orthorhombic SrPdSnSb (Cmcm) by r2SCAN+rVV10 -> ε′(633 nm) -4.6, Im(ε) at 633 nm 17
trigonal Cs₂LiVCl₆ (P3̄m1) by r2SCAN+U+rVV10 -> C11 37.6 GPa, C12 13.6 GPa, C13 6.3 GPa, C33 50.3 GPa, C44 6.6 GPa, C14 0.8 GPa
cubic Ca₃Ir₄Ge₄ (I4̄3m) by r²SCAN -> magnitude of the Ge quadrupole coupling constant 65.1 MHz, frequency of the uppermost Ge NQR line 10.8 MHz
tetragonal PrFeGe₃ (I4mm) by r²SCAN -> average volume of praseodymium atoms by Bader partitioning 20.3 Å3, average volume of iron atoms by Bader partitioning 13.9 Å3, average volume of germanium atoms by Bader partitioning 20.0 Å3
AgCo2F12 (P-1) by r2SCAN+U+rVV10 -> net magnetization 0.6 μB per atom
cubic NaEuPd₄ (F4̄3m) by r²SCAN -> formation energy -0.5 eV/atom
MnCu5Au6 (P2/m) by r²SCAN -> Fermi-level density of states g(EF) in the presence of SOC 0.31 per eV per atom
tetragonal zirconium(IV) fluoride by r²SCAN -> average volume per atom 12 A^3/atom [lab value: volume 12.04 Å³/atom (293 K, diffraction)]
tetragonal Sc₄FeAu₃ (P4/mmm) by r²SCAN -> μ0M 0.079 T, spin polarisation P(EF) -24 %
tetragonal Sr₂RuGaN (P4/mmm) by r²SCAN -> average QTAIM charge of Sr 1.33 e, average QTAIM charge of Ru -0.28 e, average QTAIM charge of Ga -0.98 e, average QTAIM charge of N -1.39 e
monoclinic Rb₂K₂Sb₂O₅ (Cm) by r²SCAN -> electron density-of-states effective mass 3.7 mₑ, effective density of states at the conduction band edge at 300 K 1.8e+20 per cm³, energy distance from the lowest conduction band to the next 0.18 eV, hole eff. mass 7.2 mₑ, hole DOS effective mass 7.4 mₑ, 300 K effective density of valence-band states NV 5e+20 per cm³
tetragonal Rb₂ZrIBr₅ (I4mm) by r2SCAN+rVV10 shifted to the HSE06 gap -> photon energy hν at the 1 per micron onset of direct absorption 3.22 eV, calculated absorption onset relative to the band gap 0.01 eV, photon energy hν at the 10 per micron onset of direct absorption 3.57 eV, absorption coefficient at 589 nm from direct transitions 0.00 per μm, ideal solar cell efficiency for a 0.5 μm thick absorber with direct absorption only 2.7 %
orthorhombic NaW₂O₅(AsO₄) (P2₁2₁2₁) by r²SCAN -> bulk modulus B 49 GPa
BaIr2Sb2 (P21/m) by r²SCAN -> ε′(633 nm) -2.8, Im(ε) at 633 nm 13
monoclinic aluminium orthovanadate (C2/m) by r²SCAN -> splitting of the top two valence bands 0.09 eV
hexagonal CaLaAu (P6̄2m) by r²SCAN -> average volume of calcium atoms by Bader partitioning 15.7 Å3, average volume of lanthanum atoms by Bader partitioning 28.9 Å3, average volume of gold atoms by Bader partitioning 43.7 Å3
monoclinic MnPS₄ (C2/m) by r2SCAN+rVV10 -> average volume per atom 18 A^3/atom
orthorhombic Co₃Cu₂Ga₈ (Cmmm) by r²SCAN -> small-sphere absorption in water over the 400–700 nm range 13 μm²/μm³, small-sphere absorption in water over the 700–1350 nm range 6.0 μm²/μm³
monoclinic SrPmAgS₃ (P2₁/m) by HSE (remark: 4f levels left out) -> calculated energy band gap 1.9 eV
orthorhombic RbI₂Br₄ (Fddd) by r2SCAN+rVV10 -> average QTAIM charge of Rb 0.87 e, average QTAIM charge of I 0.37 e, average QTAIM charge of Br -0.40 e
rhombohedral Fe₃InSnS₂ (R3̄m) by r²SCAN -> shear elastic modulus 45.1 GPa, modulus of elasticity 112 GPa, lateral contraction ratio ν 0.24, ρ 6.51 g/cc, inverse volume compressibility 71.7 GPa, universal anisotropy index A^U 0.18
tetragonal Dy₂Ti₂O₅Se₂ (I4/mmm) by r²SCAN -> splitting of the top two valence bands 0.00 eV
SrNi2AsP (I4mm) by r²SCAN -> magnitude of the Ni quadrupole coupling constant 5.90 MHz, frequency of the uppermost Ni NQR line 2.96 MHz, principal component of the electric field gradient at the arsenic site 5.41 ×10²¹ V/m², As quadrupolar asymmetry parameter ηQ 0.00, magnitude of the As quadrupole coupling constant 40.7 MHz, frequency of the uppermost As NQR line 20.4 MHz
cubic Ti₇Al (Fm3̄m) by r²SCAN -> average volume of titanium atoms by Bader partitioning 16.3 Å3, average volume of aluminum atoms by Bader partitioning 22.7 Å3